Computed values

crystal  space group  case  method  remark  result  experiment
orthorhombic germanium selenide(001) slab  -  -  r2SCAN+D4  -  specific surface energy 0.31 J/m2  -
lanthanum selenite  No. 62  -  HSE06  -  calculated min. direct gap 5.11 eV  -
MnCo  No. 221  -  r2SCAN  -  K_0 206 GPa  -
AgScO2  P2/c  -  r2SCAN  -  average volume per atom 13.7 Å^3/atom  -
BaAs2O6  No. 162  -  a fit to the RPA's screening (on r2SCAN's bands)  -  screening parameter 1.42 Å⁻¹  -
RhIrS3  R-3  temperature: 600, bands: hse06, carriers: electrons, doping: 19  r2SCAN's bands fitted to HSE06's (with spin-orbit coupling)  -  E_g used (HSE06+SOC) 1.57 eV  -
Mg2Fe3GeSi2N8  No. 81  -  r2SCAN  the magnetic order is undecided  max. atomic moment 3.33 Bohr magnetons; saturation magnetization 0.27 T; absolute spin polarisation at the Fermi level 100 %; FM stabilisation energy against the most favourable competing order -297 meV per magnetic atom  -
TaW5ReS22  No. 1  -  r2SCAN with independent particles and HSE06's gap, at long wavelengths  -  IPA birefringence Δn(0) in the static limit 0.567; long-wavelength refractive index (IPA) 2.88  -
Ru2FeSi  Fm-3m  -  r2SCAN  -  total magnetic moment per atom 1.02 μB per atom  -
BaPrCuS3  Pnma  -  r2SCAN+rVV10  -  average volume per atom 24.4 Å^3/atom  -
CaHgTi2O6  Cmcm  -  r2SCANh  -  electronic part of the relative permittivity (ε_el) 6.02; lowest optical phonon frequency at Γ -91 1/cm; ω_max(Γ) with LO–TO splitting 811 1/cm  -
GaAl4P5  No. 160  -  r2SCAN+rVV10  -  shear modulus μ 51 GPa; Young's modulus of elasticity 129 GPa  -
KSrBi2O6  No. 121  -  r2SCAN  -  width of the transparency window above the lowest plasmon 0.38 eV; width of the hyperbolic energy window 0.05 eV; chroma C* 7; L* value 44; CIELAB a* -5; CIELAB b* -4  -
rhombohedral vanadium sesquioxide  -  -  r2SCAN  -  K_0 201 GPa  bulk modulus = 175 GPa (powder, X-ray diffraction under hydrostatic compression)
rutile hafnium oxide  -  -  PBE0  -  total magnetic moment per atom 0.00 μB per atom  -
Ga3AsS3(120) slab  No. 31  -  r2SCAN+rVV10  -  specific surface energy 0.64 J/m2  -
BaIrP(110) slab  No. 198  -  r2SCAN+rVV10  -  work function Φ 1.98 eV  -
ζ-V4C3  -  -  r2SCAN  -  shear modulus μ 165 GPa; Young's modulus of elasticity 412 GPa  -
KAl2SnBi3  No. 160  -  r2SCAN  -  volumetric mass density 5.64 g/cm³; energy above the lowest-energy combination of other phases 43 meV per atom; cohesive energy per atom 2.72 eV per atom  -
KSbTe  No. 11  -  r2SCAN+rVV10  -  ΔH_f -0.65 eV per atom  -
bismuth selenide(111) slab  No. 70  -  r2SCAN+rVV10  -  VBM depth below vacuum 5.70 eV  -
ReB2-type RuB2  P63/mmc  (21-30) surface  r2SCAN  -  specific surface energy 2.66 J/m2  -
lithium diselenide  No. 194  -  r2SCAN+D4  -  average volume per atom 19.2 Å^3/atom  -
NaB5N5(PF6)  No. 1  -  r2SCAN+rVV10  -  calculated min. direct gap 4.75 eV  -
AgZn2GaSe4  No. 121  carriers: electrons  PBEsol, with HSE06's band energies  -  μ_n from full matrix elements, maximum over axes 1100 cm² V⁻¹ s⁻¹; μ_n in the basal plane of a hexagonal, trigonal or tetragonal structure 1100 cm² V⁻¹ s⁻¹; electron mobility along [001] (tetragonal) or [0001] (trigonal or hexagonal) 1000 cm² V⁻¹ s⁻¹; product of the electron mobility and the 3/2 power of the relative DOS effective mass 47 cm² V⁻¹ s⁻¹; electron momentum relaxation time 80 fs; magnitude of the Seebeck coefficient at an electron concentration of 10¹⁸ cm⁻³ in that model 210 uV/K  -
NbMoGa8  No. 221  -  r2SCAN  -  average volume per atom 20.8 Å^3/atom  -
Y2In2Te3Se  R3m  -  r2SCAN  -  average volume per atom 32.7 Å^3/atom  -
Cd3Ga2As2Se2S  Imm2  -  DD-r2SCANH with spin-orbit coupling  -  calculated VBM–CBM gap 1.37 eV  -
Zr6C5N  No. 12  -  r2SCAN  -  average volume per atom 12.9 Å^3/atom  -
BeSiS3  No. 20  bands: hse06, direction: fastest, kelvin: 300, field: 20, length: 50  ensemble Monte Carlo (on r2SCAN's valleys corrected by HSE06)  -  maximum electron drift velocity 1.23 10⁷ cm/s; electric field to reach 90% of the maximum electron drift velocity 91 kV/cm; electron velocity roll-off from the peak field E_p to 2E_p 6 %; electron v_d (20 kV/cm) 0.55 10⁷ cm/s; electron ⟨E⟩ at 20 kV/cm 0.054 eV; electron ⟨v⟩ over the first 50 nm travelled at F = 20 kV/cm 0.48 10⁷ cm/s  -
Ba2NbO4  No. 139  -  r2SCAN, for the best-conducting or the mean polarisation  -  ħω_p of the lowest plasmon (most conductive polarisation or polarisation average) 1.77 eV  -
BaAuTiTaO6  No. 216  -  HSE06  -  calculated min. direct gap 2.76 eV; calculated energy gap including spin-orbit interaction 1.66 eV; volumetric mass density 8.74 g/cm³; energy above the lowest-energy combination of other phases 252 meV per atom  -